DFT results

AuAl2S3I in Cm | PET-OMat-S (machine-learned potential) | V/N: 24.6 Å³ per atom
ordered In0.8Ga0.2N in I4/m, -1.6% uniaxial strain along [100] | DFT (r2SCAN) | V/N: 12.0 Å³ per atom
Y2Pd5Si2 in P4/mmm | r²SCAN+rVV10 | V/N: 16.9 Å³ per atom
Ga2BNP2 in Cm | DFT (PBEsol) | V/N: 14.0 Å³ per atom
AlAg5Zn2 in I4/mmm | DFT (r2SCAN) | V/N: 16.2 Å³ per atom
NbZrN2 in P-6m2 | MACE-MPA-0 (machine-learned potential) | V/N: 11.4 Å³ per atom
Pb6CdS7 in I4/mmm, -1% biaxial strain in the (001) plane | DFT (PBEsol) | V/N: 24.5 Å³ per atom
rhombohedral KNbO3 in R3m | MN15 | V/N: 12.7 Å³ per atom [experimental value: KNbO3 (P4mm): volume = 12.98 Å³/atom (diffraction)]
MoV3S6Se2 in C2/m | DFT (r2SCAN) | V/N: 18.0 Å³ per atom
Mg4ZrAg5 in P4/mmm, +0.5% biaxial strain in the (110) plane | DFT (r2SCAN) | V/N: 18.4 Å³ per atom
AlBPSb in Pm | DFT (PBEsol) | V/N: 19.0 Å³ per atom
Ti4GeC2P in P-6m2, -0.5% uniaxial strain along [11-20] | DFT (PBEsol) | V/N: 12.6 Å³ per atom
Ir3Si2 in P-3m1 | MACE-MPA-0 (machine-learned potential) | V/N: 14.4 Å³ per atom
Au2NiIn in I4/mmm | SevenNet-l3i5 (machine-learned potential) | V/N: 17.3 Å³ per atom
Nb5RuGe2 in P-4m2 | MACE-MPA-0 (machine-learned potential) | V/N: 16.5 Å³ per atom
Zr2IrNiGe4 in Pm, +3% uniaxial strain along [001] | DFT (r2SCAN) | V/N: 17.4 Å³ per atom
Pb4SnS3Se2 in I4/mmm, at 1 GPa | DFT (r2SCAN) | V/N: 27.0 Å³ per atom
Hf3InO in Cmcm, -3% biaxial strain in the (001) plane | MACE-MPA-0 (machine-learned potential) | V/N: 17.1 Å³ per atom
Mg2SnSiN4 in I-42m, +1% uniaxial strain along [001] | DFT (r2SCAN) | V/N: 12.1 Å³ per atom
Fe3Pt2Ni3 in R3m | DFT (PBEsol) | V/N: 12.2 Å³ per atom
AlGa3Sn4S4 in Pm | rVV10 (remark: doubtful: the cell's symmetry or starting geometry may have kept it from a lower structure) | V/N: 25.7 Å³ per atom
Ga8Te5Se3 in Pm, Pm order with 19% unlike pairs | HSE06+D3 | V/N: 28.6 Å³ per atom
CsCl-type CoGa, at 15 GPa | DFT (r2SCAN) | V/N: 10.8 Å³ per atom [experimental value: CoGa (Pm-3m) at ambient pressure: volume = 11.92 Å³/atom (diffraction)]
CO2 in Pbcn | rVV10 | V/N: 14.2 Å³ per atom [experimental value: CO2 (Pa-3): volume = 14.82 Å³/atom (150 K, diffraction)]